Simulation summary

| Compound | Symmetry | Case | Method | Calculated smallest direct gap [eV] | expt. |
|---|---|---|---|---|---|
| GaN | - | sheet | HSE06@PBE | 3.826 | - |
| ditantalum pentoxide | Cm | applied [010]–[001] shear of +4.5% | GGA-PBEsol | 3.078 | unstrained Ta2O5 (Amm2): band gap = 4.0 eV (powder, diffuse reflectance) |
| HfZrS4 (hafnium zirconium sulfide) | - | nanosheet, +1.5% in-plane biaxial strain | PBE0@PBE | 3.113 | - |
| Ba2LaNbO6 | C2/m | +1.5% uniaxial strain along [001] | HSE06@PBE | 5.039 | - |
| willemite-II Si3N4 | I-43d | - | PBE0 | 6.481 | Si3N4 (γ, spinel, Fd-3m): band gap = 5.05 eV |
| wurtzite carborundum | - | input structure: wurtzite (B4) | GFN1-xTB (tight binding) | 4.221 | SiC (cubic, F-43m): smallest direct gap = 6.0 eV (300 K) |
| tetragonal lithium metaborate | - | - | HSE06@PBE | 9.243 | LiBO2 (P21/c): optical gap = 7.56 eV (vacuum-UV transmission cutoff) |
| ZrPdS4 (zirconium palladium sulfide) | P2/m | +2.4% biaxial strain in (100), no Poisson relaxation | B3LYP | 1.640 | - |